PBE0 run on zirconium tungsten oxide (Zr15WO32) in I-42m (remark: the magnetic order is undecided) finished: maximum local moment m_max = 0.95 μB, volume magnetization μ0M = 0.04 T
DFT-r2SCAN run on L12 Fe3Ga in Pm-3m finished: maximum local moment m_max = 2.60 μB, volume magnetization μ0M = 1.75 T, Fermi-level spin polarization magnitude = 48 %, FM stabilisation energy against the most favourable competing order = 155 meV per magnetic atom; vs experiment: Fe3Ga (Fm-3m): ordered moment 1.7 μB (for Fe)